Simulation summary

We ran MACE-MPA-0 (machine-learned potential) on lanthanum palladium indium oxide (LaPdInO₄) (space group No. 107) (remark: without LO-TO splitting) and found that its top zone-centre optical mode is 591 1/cm.

When TiSiO4 (space group Cmmm) (+0.5% biaxial strain in the (010) plane) is calculated with PET-MAD-S 1.6 (machine-learned potential) (remark: without LO-TO splitting), the top zone-centre optical mode is 858 1/cm.

When lithium zirconium fluoride (Li₂ZrF₆) (space group No. 162) (+1% biaxial strain in the (0001) plane) is calculated with PBEsol (remark: without LO-TO splitting), the top zone-centre optical mode is 568 1/cm.

We ran r2SCAN on HfSiC₂ (space group No. 156) (remark: without LO-TO splitting) and found that its top zone-centre optical mode is 868 1/cm.

We ran PET-OMAD-S (machine-learned potential) on mercury zinc telluride (HgZnTe₂) (space group No. 156) (on the lattice of CdZnTe2) (remark: without LO-TO splitting) and found that its top zone-centre optical mode is 174 1/cm.

When lanthanum ruthenium silicide (LaRu₃Si₂) (space group No. 191) (+3% uniaxial strain along [0001], other dimensions held) is calculated with MACE-MPA-0 (machine-learned potential) (remark: without LO-TO splitting), the top zone-centre optical mode is 348 1/cm.

When Hg₃SSeTe (space group No. 44) is calculated with PET-OMat-S (machine-learned potential) (remark: without LO-TO splitting), the top zone-centre optical mode is 140 1/cm.

In the lab, Bi2Se3 (R-3m) shows a highest zone-centre phonon of 172 cm⁻¹ (rhombohedral alpha, single crystal, Raman spectroscopy). We ran MACE-MPA-0+D3(BJ) (machine-learned potential) on rhombohedral Bi₂Se₃ (space group No. 166) (remark: without LO-TO splitting) and found that its top zone-centre optical mode is 189 1/cm.